Crystal; Symmetry; System; Method; Remark; Total magnetic moment per atom [μB per atom]; experiment
TiAu₂; I4/mmm, No. 139; +3.6% [100]/[001] shear strain; GGA-PBEsol; -; 0.09; -
HfTaCoSi₂; I4̄m2, No. 119; -; BEEF-vdW; -; 0.28; -
CoPdNi₃; Imm2, No. 44; +2.4% strain along the [001] axis, no transverse cell relaxation; GGA-PBEsol; -; 0.81; -
HfVS3Se; Pm; -; DFT-LDA; -; 0.17; -
ZrFe₂B₄; Immm, No. 71; -; GGA-PBEsol; -; 0.33; -
Nb2CrFe3; P63/mmc; -1.2% uniaxial strain along [0001]; GGA-PBEsol; -; 0.26; -
FeCo₄In₅; P4/mmm, No. 123; -; r²SCAN; -; 0.58; -
hexagonal iron germanide; P6/mmm, No. 191; uniaxial strain ε = -3% along [0001]; r²SCAN; -; 1.07; FeGe (P213): net moment = 0.5 μB/atom (on a bulk sample)
MnPdPtNi; Pmmm, No. 47; keeping the MnCoPtNi lattice; AM05; -; 1.03; -
MgAg₂MnO₄; P2/m, No. 10; -; HSE; -; 0.38; -
Sr₂ZrIrO₆; C2/m, No. 12; external pressure of 6 GPa; r²SCAN; -; 0.10; -
Co₂Cu₄Al; C2/m, No. 12; -; GAM; -; 0.40; -
CaSb₂VO₆; R3, No. 146; -; PBE+U; -; 0.10; -
Y₂FeC; Immm, No. 71; (001) biaxial strain, ε_∥ = +1%, ε_⊥ = 0; r²SCAN; -; 0.39; -
Ba4TiRuO8; Cmmm; -1.5% uniaxial strain along [010]; rSCAN; -; 0.14; -
Ag₄Ni₅; I4/mmm, No. 139; -; DFT-LDA; -; 0.27; -
Co2NiAl5; R-3m; -; MS-B86bl; -; 0.47; -
TlMnBr₃; Pm3̄m, No. 221; keeping the TlMnCl₃ lattice; r²SCAN; -; 0.00; -
PtRuF₆; P312, No. 149; keeping the NiRuF₆ lattice; HSE; -; 0.00; -
CsUAuTe3; Cmcm; -; r²SCAN; -; 0.33; -
Mn₃AlB₄; Pmmm, No. 47; (001) biaxial strain, ε_∥ = +2%, ε_⊥ = 0; GGA-PBEsol; -; 0.28; -
Ca2MnCl6; R-3; -; rev-vdW-DF2; -; 0.56; -
CoMn; P4/mmm; -; DFT-LDA; -; 0.00; -
Ca₂IrInO₆; C2/m, No. 12; -; HSE; -; 0.20; -
Cr₂MoMnO₈; Cm, No. 8; -; HSE03; -; 0.75; -
CrSnS₂; R3̄m, No. 166; up-up-down magnetic order; WC; -; 0.24; -
Fe₆AlSnC₂; P4/mmm, No. 123; 33% unlike-species pairs, P4/mmm ordering; GGA-PBEsol; doubtful; 0.13; -
VSnS₃Se; Ima2, No. 46; (001) in-plane biaxial strain of +2%; HSE03; doubtful: the cells may be in different spin or electronic states, so their differences needn't come from the stated change; 0.23; -
AgCo₄Ni₃; P3m1, No. 156; (0001) in-plane biaxial strain of -0.75%; GGA-PBEsol; -; 1.04; -
manganese niobate; P4₂/mnm, No. 136; keeping the CuNb₂O₆ lattice; TASK; -; 0.56; -
CdCr2VO6; R3; +3% uniaxial strain along [11-20]; r²SCAN; -; 0.70; -
LaMn2; Fd-3m; -; mBEEF; not the ground state; 2.21; -